First-principles data

Crystal; Space group; Case; Functional; Remark; Result; lab value
face-centered cubic palladium; -; (001) biaxial strain, ε = -1%; LAK; -; "average DOS within approximately ±0.2 eV of the Fermi level 2.165 states/eV per atom; average electron speed at the Fermi level 2.644 10⁵ m/s; energy relative to the unstrained structure 0.857 meV per atom; average in-plane stress (tensile positive) -0.801 GPa"; -
rock-salt LaP; Fm-3m; +2.4% biaxial strain in the (001) plane; r2SCAN; -; average volume per atom 29 Å³ per atom; unstrained LaP (Fm-3m): volume = 27.18 Å³/atom (diffraction)
Cs4PdPt; R-3m, rhombohedral; -; PET-OMat-S (machine-learned potential); without LO-TO splitting; highest-frequency Γ mode without LO–TO splitting 56 1/cm; -
InN5Sc2Y2; R3m, rhombohedral; -; LDA; -; conduction-band effective mass 0.35 m_e; -
γ-gallium selenide; -; (0001) biaxial strain, ε = -1.6%; PBE+D3(BJ); -; "energy relative to the unstrained structure 4.848 meV per atom; average in-plane stress (tensile positive) -1.893 GPa"; -
ordered In0.5Al0.5N; P3m1, trigonal; -; LAK; -; average volume per atom 13 Å³ per atom; -
cobalt; Fm-3m, cubic; -; r2SCAN; -; average volume per atom 11 Å³ per atom; volume = 11.13 Å³/atom (diffraction)
Ba2ZrPbO6; Fm-3m; +2% biaxial strain in the (111) plane; PBEsol; -; "cell parameter a 8.520 Å; ρ 7.191 g cm⁻³; mean nearest-neighbour (NN) spacing 2.271 Å; shortest Ba–X distance (X in the first shell) 2.968 Å; longest Ba bond length in the first coordination shell 3.047 Å; out-of-plane strain normal to (111) -1.501 %"; -